Q: What does PBEsol give for BaMg2P2 [P-3m1] ((0001)-plane biaxial strain: +1.5%)?
A: The lattice constant a is 4.407 Å, the lattice constant c is 7.435 Å, the density is 3.292 g/cm³, the mean distance to the nearest neighbour is 2.745 Å, the shortest distance from Ba to its first shell of neighbours is 3.253 Å and the longest distance from Ba to its first shell of neighbours is 3.253 Å.
Experimentally, unstrained BaMg2P2 (P-3m1) has a = 4.367 Å (powder, Guinier X-ray diffraction).

Q: What does PBE give for C14 TaCr2 ((11-20)-plane biaxial strain: -1.2%)?
A: The lattice constant a is 4.861 Å, the lattice constant c is 7.947 Å, the density is 11.50 g/cm³, the mean distance to the nearest neighbour is 2.538 Å, the shortest distance from Ta to its first shell of neighbours is 2.815 Å and the longest distance from Ta to its first shell of neighbours is 3.017 Å.
When unstrained TaCr2 (C14, P63/mmc) is measured, the density is 11.2 g/cm³. When unstrained TaCr2 (C14, P63/mmc) is measured, a = 4.925, c = 8.062 Å.

Task: estimate the PBE result for tetragonal diiron arsenide [P4/nmm].
Answer: lattice constant a 3.670 Å, lattice constant c 5.784 Å, density 7.955 g/cm³, mean distance to the nearest neighbour 2.404 Å, shortest distance from As to its first shell of neighbours 2.393 Å and longest distance from As to its first shell of neighbours 2.611 Å
In the lab, Fe2As (P4/nmm) shows a = 3.627, c = 5.973 Å (Cu2Sb type).

Q: What does PBE give for Lu2O3 (lutetium oxide) [R-3] (remark: doubtful)?
A: The lattice constant a is 5.727 Å, the lattice constant c is 15.62 Å and the mean distance from the Lu site to its 6 nearest neighbours is 2.262 Å.